Simulation summary

NiAuIn4 (P4/mmm) by r2SCAN -> In-site V_zz -5.52 ×10²¹ V/m², EFG asymmetry (In) 0.74, abs(C_Q) for In 103 MHz, highest-frequency In NQR line 16.4 MHz
CsTl3Br6 (P21/c) by r²SCAN+rVV10 -> bromine 4p band centre (filled states only, valence band top at zero) -1.40 eV
RbHgF2 (Pm) by r2SCAN -> b-axis hole mass m_h,b 0.93 m_e, hole effective mass at 8 degrees from the crystallographic a direction 3.7 m_e, m_h at 8° to the (001) plane normal 17 m_e
K2YPaS4 (P2/m) by r²SCAN+rVV10 -> g(E_F) 0.27 per eV per atom
NH4MgPO4·6H2O (Pmn21) by r²SCAN+rVV10 -> number of 2p electrons per nitrogen atom in filled states 4.2, nitrogen 2p band centre (filled states only, valence band top at zero) -7.01 eV, number of 1s electrons per hydrogen atom in filled states 0.4, hydrogen 1s band centre (filled states only, valence band top at zero) -6.82 eV, number of 3p electrons per phosphorus atom in filled states 1.1, phosphorus 3p band centre (filled states only, valence band top at zero) -4.26 eV
CrPd4Pt3 (Immm) by r2SCAN -> formation energy from the elements -0.17 eV/atom
La2PdPtZn4 (Amm2) by r2SCAN -> mean atoms-in-molecules (AIM) basin volume for La 21.9 Å3, mean atoms-in-molecules (AIM) basin volume for Pd 21.7 Å3, mean atoms-in-molecules (AIM) basin volume for Pt 24.5 Å3, mean atoms-in-molecules (AIM) basin volume for Zn 17.3 Å3
Cu2Au8In (C2/m) by r2SCAN (remark: metallic, and in good metals electrons carry most of the heat) -> Pugh's ductility index (B/G) 6.42, compressional wave velocity 3.22 km s⁻¹, S-wave velocity V_S 1.16 km s⁻¹, average speed of sound 1.31 km s⁻¹, Θ_D 153 K, minimum lattice thermal conductivity 0.47 W/(m K)
Zn2Cr2O7 (C2/c) by r²SCAN+U -> Zn-site V_zz 3.66 ×10²¹ V/m², EFG asymmetry (Zn) 0.20, abs(C_Q) for Zn 10.8 MHz, highest-frequency Zn NQR line 3.21 MHz, Cr-site V_zz -3.13 ×10²¹ V/m², EFG asymmetry (Cr) 0.98
CuPdF4 (Pc) by r2SCAN -> modulus of rigidity 23.9 GPa, modulus of elasticity in tension 65.3 GPa, Poisson's ratio (μ) 0.37, density 5.40 g/cm3, bulk modulus 78.5 GPa, elastic anisotropy index Aᵁ 1.7
ZrNiCuAl (F-43m) by r2SCAN -> unscreened Drude plasma frequency ħω_p 3.48 eV, lowest-energy plasmon 15.37 eV, interband threshold energy E_ib 0.43 eV, fraction of incident sunlight absorbed by an opaque specimen 48 %, T_vis of a 10 nm film 35 %, average interband contribution to Im(ε) in the 800–2500 nm range 34
CsRb3Au6S5 (P31m) by r²SCAN+rVV10 -> calculated energy gap 2.39 eV
C17H22O5S (P1) by r²SCAN+rVV10 -> V/N 8.7 Å3/atom; vs observed: volume 9.11 Å³/atom (100 K, diffraction)
Tl3Nd2AcTe6 (C2/m) by r²SCAN+rVV10 (remark: 4f levels left out) -> calculated direct gap E_g^dir 1.76 eV, calculated fundamental gap including spin–orbit effects 0.86 eV, calculated lowest direct energy gap with spin–orbit effects 1.57 eV
Ca4Au3Sn (R-3m) by r2SCAN -> g(E_F) 0.35 per eV per atom
Mg4ZrTa3N8 (R-3m) by r2SCAN -> reflectance at 450 nm 21 %, reflectance at 550 nm 9 %, reflectance at 633 nm 36 %, reflectance at 650 nm 46 %
BaZrO3 (I4/mcm) by r2SCAN -> energy spacing of the two uppermost valence bands 0.00 eV
BaCu3Ga2 (C2/m) by r2SCAN -> width of the photon-energy range with hyperbolic dispersion 0.00 eV, average interband contribution to Im(ε) in the 800–2500 nm range 38
Sc8Ge3AsTe4 (R-3m) by r2SCAN -> D(E_F) with spin-orbit interaction 0.21 per eV per atom
La2SbTe (R-3m) by r²SCAN+rVV10 -> V/N 34.3 Å3/atom
TlGeF3 (P21/m) by r²SCAN+rVV10 -> mean atoms-in-molecules (AIM) charge on Tl 0.88 e, mean atoms-in-molecules (AIM) charge on Ge 1.45 e, mean atoms-in-molecules (AIM) charge on F -0.78 e
Ba2Al (C2/m) by r²SCAN+rVV10 -> log-log slope of magnetic moment versus volume -0.98, bulk modulus 13.0 GPa
Na3CeV2Se6 (C2/m) by r2SCAN -> ρλ figure of merit along the worst transport axis 386 ×10⁻¹⁶ Ω m², current spin polarization 100 %
ScInS2 (R-3m) by r2SCAN -> bulk modulus B 53 GPa